DFT results

r²SCAN predicts that Cu8AlSi2 (space group P-3m1) has a volume of 12.4 Å³ per atom. r²SCAN predicts that the Sc-Os-Rh compound Sc2OsRh (space group No. 225) has a volume of 16.4 Å³ per atom. HSE06+D3 gives InSb2S4I (space group No. 12) a volume of 24.6 Å³ per atom. r²SCAN predicts that In4CdP4Se (space group No. 160) has a volume of 26.3 Å³ per atom. r²SCAN predicts that hafnium tantalum carbide (HfTa5C4) (space group No. 12) has a volume of 13.1 Å³ per atom. r²SCAN gives the Ti-Co-Cu compound Ti3Co4Cu (space group No. 166) a volume of 12.5 Å³ per atom. HSE06 predicts that Ag10Si3S11 (space group No. 2) has a volume of 21.1 Å³ per atom. r2SCANh predicts that orthorhombic ZnSb (space group No. 61) has a volume of 24.4 Å³ per atom. Experiment gives ZnSb (Pbca) a volume of 24.41 Å³/atom (diffraction). HSE06 gives strontium silver copper oxide (Sr8AgCu15O16) (space group No. 12) a volume of 14.9 Å³ per atom. vdW-DF-cx gives InAsTe3 (space group P21/m) a volume of 29.1 Å³ per atom. r²SCAN predicts that SrZrNi2As2 (space group P63/mmc) has a volume of 18.5 Å³ per atom. r²SCAN predicts that barium calcium gallium fluoride (BaCaGaF7) (space group No. 13) has a volume of 13.9 Å³ per atom. r2SCAN+rVV10 predicts that lead titanium oxide (PbTi2O6) (space group No. 60) has a volume of 11.2 Å³ per atom. r²SCAN predicts that rock-salt PbTe (space group Fm-3m) has a volume of 34.9 Å³ per atom. When it is measured, the volume is 33.90 Å³/atom (diffraction). r2SCAN+rVV10 predicts that calcium telluride (CaTe3) (space group No. 63) has a volume of 31.3 Å³ per atom. r²SCAN gives magnesium rhodium antimonide (MgRhSb) (space group No. 216) a volume of 19.9 Å³ per atom. r²SCAN predicts that the Sc-Re-Al compound ScReAl (space group No. 74) has a volume of 17.1 Å³ per atom. HSE06 predicts that copper zinc indium sulfide (CuZn2InS4) (space group No. 82) has a volume of 20.7 Å³ per atom. r²SCAN gives C15 Pt2Tm a volume of 18.2 Å³ per atom. Experimentally, it has a volume of 17.97 Å³/atom (diffraction). r2SCAN+rVV10 gives Ge2SeS (space group No. 11) a volume of 22.4 Å³ per atom. r²SCAN gives Ag2Te4O11 (space group No. 2) a volume of 13.2 Å³ per atom. r2SCAN+rVV10 predicts that calcium magnesium silicide (CaMgSi) (space group No. 62) has a volume of 22.6 Å³ per atom. In experiments on CaMgSi (Pnma), the volume is 22.93 Å³/atom (296 K, diffraction). r²SCAN predicts that hafnium titanium nitride (Hf2Ti2N3) (space group No. 12) has a volume of 12.0 Å³ per atom. r2SCAN+rVV10 gives thiospinel Ti2CuS4 a volume of 17.6 Å³ per atom. In experiments on it, the volume is 17.89 Å³/atom (293 K, diffraction). r2SCAN+rVV10 gives MgZn2-type Tc2Y a volume of 18.2 Å³ per atom. Measurements on it find a volume of 18.43 Å³/atom (diffraction). r²SCAN gives scandium titanium boride (Sc17TiB36) (space group No. 166) a volume of 10.0 Å³ per atom. r²SCAN gives NiSi31B16P16 (space group No. 5) a volume of 15.2 Å³ per atom. HSE06 predicts that strontium hafnium tin oxide (Sr16HfSn15O48) (space group No. 87) has a volume of 13.2 Å³ per atom. r2SCAN+rVV10 predicts that mercury cadmium telluride (HgCd2Te3) (space group No. 156) has a volume of 34.6 Å³ per atom. HSE06 predicts that magnesium zinc sulfide (MgZnS2) (space group No. 33) has a volume of 21.4 Å³ per atom. r2SCAN+rVV10 gives scandium bismuth telluride (Sc6Bi5Te) (space group No. 12) a volume of 26.5 Å³ per atom. r2SCAN+rVV10 predicts that titanium vanadium tin silicide (Ti4VSn2Si) (space group No. 140) has a volume of 16.9 Å³ per atom.